When GeSi3 (P-6m2) is calculated with GFN1-xTB (tight binding) (remark: without LO-TO splitting), the highest zone-center phonon frequency is 442 cm⁻¹. Experiment gives Si0.75Ge0.25 (diamond-type random alloy, Fd-3m) a highest zone-centre phonon of 502 cm⁻¹ (film, 300 K, Raman scattering).
We ran PBE+SOC on NaH (sodium hydride) (Fm-3m) (remark: without LO-TO splitting) and found that its highest zone-center phonon frequency is 544 cm⁻¹. Measurements on it find a highest zone-centre phonon of 500.3 cm⁻¹ (powder, zone-centre TO phonon).
When lithium cadmium chloride (Li6CdCl8) (Fm-3m) is calculated with SevenNet-0 (machine-learned potential) (remark: without LO-TO splitting), the highest zone-center phonon frequency is 340 cm⁻¹.
When Ga2CS (P3m1) is calculated with PET-OMAD-S (machine-learned potential) (remark: without LO-TO splitting), the highest zone-center phonon frequency is 616 cm⁻¹.
We ran DFT (PBEsol) on rubidium gold selenide (RbAuSe) (Cmcm) (+1.6% biaxial strain in the (100) plane) (remark: without LO-TO splitting) and found that its highest zone-center phonon frequency is 232 cm⁻¹.
We ran PET-OMat-S (machine-learned potential) on Ru5CoSi2Ge (Amm2) (remark: without LO-TO splitting) and found that its highest zone-center phonon frequency is 441 cm⁻¹.
When YCd (Pm-3m) is calculated with MACE-MPA-0 (machine-learned potential) (remark: without LO-TO splitting), the highest zone-center phonon frequency is 115 cm⁻¹.
When CSi3 (P3m1) is calculated with DFT (PBEsol) (remark: without LO-TO splitting), the highest zone-center phonon frequency is 740 cm⁻¹.